Calculated properties

formula & space group & case & functional & result & experimental value \\
\hline
TiYLiO$_4$ & P4/nmm & - & r2SCAN & mass per unit volume 4.31 g/cm3; energy above the lowest-energy combination of other phases 49 meV/atom; cohesion energy 6.43 eV/atom & - \\
Mo$_2$KF$_7$ & Fm$\bar{3}$m & - & HSE06 & calculated E$_{gap}$ 3.15 eV & - \\
WTiBaO$_6$ & P321 & - & r2SCAN & magnetic moment per atom 0.00 μB per atom & - \\
CuBaLi$_3$Se$_3$ & Cmme & - & HSE06 & calculated E$_{gap}$ 1.93 eV & - \\
LuCuS2 & Pnma & - & PBE & mean atomic volume 20.0 Å^3/atom & volume = 20.06 Å³/atom (diffraction) \\
Be2CrF6 & I4/m & element: Cr & PBEsol+U+V & average Hubbard interaction ⟨U⟩ by the linear-response (LR) method 6.21 eV; average intersite interaction V with the ligands from linear-response theory 1.47 eV; d character of the VBM (PBEsol+U+V) 68 % & - \\
manganese(III) oxyhydroxide & Cm & - & r2SCAN+U+rVV10 & mean atomic volume 9.2 Å^3/atom & MnO(OH) (Pnma): volume = 8.72 Å³/atom (diffraction) \\
PdCs$_2$ClF$_5$ & I4mm & - & HSE06 & calculated direct gap E$_g$^dir 3.65 eV & - \\